[HSE06] Pt1 Ta1 [Pmma]: volume = 16 Å³ per atom
[r2SCAN-L] Pt5 Ta1 [P-62m]: volume = 16 Å³ per atom
[r2SCAN] As8 Si1 Sn3 Zn4 [C2]: volume = 24 Å³ per atom
[PBEsol] calcium ferrite-type CaAl2O4 [Pnma], +1.5% biaxial strain in the (001) plane: volume = 10 Å³ per atom [measured: unstrained CaAl2O4 (P21/c): volume = 12.76 Å³/atom (diffraction)]
[PET-OMAD-S (machine-learned potential)] Cd2 Pd1 Pt3 Y2 [P3m1]: volume = 20 Å³ per atom
[HSE06+D3(BJ)] C7H4Br2Se [P21/m]: volume = 14 Å³ per atom
[r2SCAN] Li2 Nb6 O30 Ti7 [P3]: volume = 12 Å³ per atom
[HSE06] BaLi2GeS4 [I-42m]: volume = 22 Å³ per atom
[PBEsol] C5 Ti1 V4 [R-3m], -2% equibiaxial strain in (0001): volume = 9 Å³ per atom
[MACE-MPA-0 (machine-learned potential)] Cu2 In3 O6 Ti1 [C2/m]: volume = 15 Å³ per atom
[r2SCAN] Fe1 Ta4 Ti1 [C2/m]: volume = 17 Å³ per atom
[r2SCAN] As2 B7 P1 Sb4 [R3m]: volume = 16 Å³ per atom